PBEsol run on NiPdSi (No. 216) finished: volume = 14.1 Å3/atom
LDA run on wurtzite GaSb (No. 186) finished: volume = 27.6 Å3/atom
PBE run on AgZn3 (No. 187), +2.4% (0001) biaxial strain finished: volume = 16.1 Å3/atom
r2SCAN+rVV10 run on MoS2 (No. 166) finished: volume = 17.9 Å3/atom; vs measured: MoS2 (R3m): volume 17.68 Å³/atom (diffraction)
PBEsol run on B2Co2FeNi (No. 8), -1% (010) biaxial strain finished: volume = 8.4 Å3/atom
PET-OMAD-S (machine-learned potential) run on GeN4SiSn (No. 6), -2% (001) biaxial strain finished: volume = 12.7 Å3/atom
WC run on In2GaN2Sb (P3m1) finished: volume = 18.9 Å3/atom
r2SCAN run on GeSiW (No. 107), P = 3 GPa finished: volume = 14.0 Å3/atom
optB88-vdW run on B1 CTi finished: volume = 10.2 Å3/atom; vs measured: volume 10.13 Å³/atom (diffraction)
PBE+U run on Gd4Co3Ga16 (P4/mmm) finished: volume = 17.9 Å3/atom
PBE run on Cd3BiPAs2 (P-6m2) finished: volume = 31.4 Å3/atom
MACE-MPA-0 (machine-learned potential) run on N6Nb5 (No. 193), -1.5% (0001) biaxial strain finished: volume = 11.1 Å3/atom; vs measured: unstrained N6Nb5 (P63/mcm): volume 11.02 Å³/atom (diffraction)
PBEsol run on K5CuSb2 (R-3m), +2.4% biaxial strain in the (0001) plane finished: volume = 36.4 Å3/atom
PBEsol run on NaTlZn2Cl6 (Pmm2), at 5 GPa finished: volume = 20.8 Å3/atom
PBEsol run on AgIn2Sn2 (No. 107), -2.25% (001) biaxial strain finished: volume = 23.8 Å3/atom
PET-MAD-S 1.6 (machine-learned potential) run on GaP4ScY2 (No. 156), P = 3 GPa finished: volume = 24.7 Å3/atom
r2SCAN run on Al2CoO4 spinel (remark: not the ground state) finished: volume = 9.5 Å3/atom
PBEsol run on As4Cs4GaV (No. 23), -3.6% (010) biaxial strain finished: volume = 33.7 Å3/atom
PBE+D3(BJ) run on PdBr2 (C2/c) finished: volume = 26.8 Å3/atom; vs measured: volume 27.39 Å³/atom (diffraction)
SevenNet-l3i5 (machine-learned potential) run on O6PbSnSr2 (No. 123), P = 2 GPa finished: volume = 14.6 Å3/atom
r2SCAN run on AlB2-type TaB2 (P6/mmm) finished: volume = 9.1 Å3/atom; vs measured: volume 8.93 Å³/atom (diffraction)
SevenNet-l3i5 (machine-learned potential) run on O5Ta2 (No. 8) finished: volume = 13.2 Å3/atom; vs measured: O5Ta2 (Pmmm): volume 12.73 Å³/atom (diffraction)
PBE run on F3Y (No. 221) finished: volume = 21.0 Å3/atom; vs measured: F3Y (Pnma): volume 11.95 Å³/atom (diffraction)
PBE run on Bi3MnTb5 (No. 193) finished: volume = 27.5 Å3/atom